Calculations on AgAlS2 (space group #156) (-1% axial strain in the [1-100] direction) with AM05 yield a volume of 18 Å³ per atom. Measurements on unstrained AgAlS2 (P3m1) find a volume of 18.14 Å³/atom (diffraction).
With PBEsol+U, we obtain for a 2D sheet of CdH2O2 an ionization potential of 4.3 eV.
With GFN1-xTB (tight binding), we obtain for rock-salt NTi (-0.5% axial strain in the [001] direction) a lowest optical phonon at the zone centre (negative if imaginary) of 278.7 cm⁻¹.
With SevenNet-l3i5 (machine-learned potential), we obtain for B27 BFe (-1.2% (001) biaxial strain) a volume of 8 Å³ per atom. As measured, unstrained BFe (Pnma) has a volume of 8.23 Å³/atom (300 K, diffraction).
With GGA-PBEsol, we obtain for ordered Mg0.25Zn0.75Se (space group #221) a volume of 19 Å³ per atom.
Calculations on HfZnZr2 (space group #225) with GGA-PBE yield a lowest optical phonon at the zone centre (negative if imaginary) of 119.6 cm⁻¹.
With HSE06@PBE, we obtain for Li2O5Si2 (space group #37) (+1% (001) biaxial strain) a theoretical smallest direct gap of 7.143 eV.
With Stillinger-Weber (force field), we obtain for CdSSeZn (space group #25) (+2% (010) biaxial strain) a volume of 24 Å³ per atom.
Calculations on AgBiO2 (space group #99) with r²SCAN (remark: doubtful: the gap is so narrow that the bands may be inverted) yield a mean electron effective mass of 0.47 electron masses.
With GGA-PBE, we obtain for O6Sr2TiZr (space group #127) a formation energy of -3.2 eV per atom.
With GFN1-xTB (tight binding), we obtain for MoS2Se2W (space group #156) (+2% biaxial strain parallel to (0001), zero out-of-plane strain) a lowest optical phonon at the zone centre (negative if imaginary) of 12.42 cm⁻¹.
With GGA-PBE, we obtain for BaSrTi2O6 (space group I4mm) a formation energy of -3.1 eV per atom.
Calculations on AgSb3 (space group Pm-3m) with GGA-PBE yield a volume of 26 Å³ per atom.
Calculations on TaVW2 (space group #47) with SCAN yield a formation energy of -0.1 eV per atom.
Calculations on rock-salt SeSr with GLLB-SC yield a hole mass (harmonic mean over directions) of 0.543 m_e.
With MS2, we obtain for Co6TaW (space group #187) (-3% axial strain in the [0001] direction) a density of states within about 0.2 eV of the Fermi level of 0.812 states/eV per atom.
Calculations on HfO6RuSr2 (space group #87) (+2.4% axial strain in the [100] direction) with SevenNet-l3i5 (machine-learned potential) yield a volume of 13 Å³ per atom.
With HSE06@PBE, we obtain for O6PbSrZr2 (space group #123) a theoretical band gap of 4.5 eV.
With r²SCAN, we obtain for B4InZn (space group #47) a volume of 10 Å³ per atom.
Calculations on AlFe2Mo (space group #225) with LDA yield a density of states within about 0.2 eV of the Fermi level of 0.920 states/eV per atom, a mean Fermi velocity of 1.891 10⁵ m/s, a spin polarisation near the Fermi level of 68.88 % and a largest spin moment on one atom of 0.401 μB.
Calculations on HfO8SnZr2 (space group #115) with LAK yield a theoretical smallest direct gap of 3.281 eV.
Calculations on ordered Cd0.5Hg0.5Se (space group #160) with PBE+D3 yield an energy relative to the P3m1 structure of -4.43 meV/atom.
With optB88-vdW, we obtain for CsCl-type RuSi a formation energy of -0.5 eV per atom. In experiments on RuSi (phase not stated), the formation enthalpy is -67 kJ/mol (298 K).
With LDA, we obtain for VPtSe4 (space group P2/m) a density of states within about 0.2 eV of the Fermi level of 0.522 states/eV per atom, a spin polarisation near the Fermi level of 61.97 % and a largest spin moment on one atom of 1.174 μB.
Calculations on AgBrInP (space group #24) (pressurized to 2 GPa) with GGA-PBEsol yield a volume of 26 Å³ per atom.
With LDA, we obtain for CoGeNiSi (space group #31) a lattice constant a of 3.200 Å, a lattice constant b of 5.209 Å, a lattice constant c of 5.744 Å, a density of 7.573 g/cm³, a mean distance to the nearest neighbour of 2.263 Å and a shortest distance from Ge to its first shell of neighbours of 2.304 Å.
With AM05, we obtain for MgZn2O3 (space group P3m1) (P3m1 order with 33% unlike pairs) (remark: doubtful: it includes the strain energy of another functional's geometry) a formation energy of -1.8 eV per atom.
Calculations on AlInO3 (space group #155) (+2% (10-10) biaxial strain) with PET-MAD-S 1.6 (machine-learned potential) yield a volume of 11 Å³ per atom.
Calculations on Sc2AlN3 (space group P-3m1) (-1.6% uniaxial strain along [0001]) with CHGNet 0.3.0+D3(BJ) (machine-learned potential) yield a volume of 10 Å³ per atom.
Calculations on B2 NiGa (space group Pm-3m) with GGA-PBE yield a Poisson's ratio (Hill average) of 0.375.
Calculations on Ti2CoAl (space group P4/mmm) with EAM (force field) (remark: doubtful: it relaxed to a cell whose proportions differ from the given one's by over 8%) yield a volume of 16 Å³ per atom.
Calculations on Co3FeNi3Pd (space group #115) (-1.2% axial strain in the [001] direction) with GGA-PBEsol yield a volume of 11 Å³ per atom.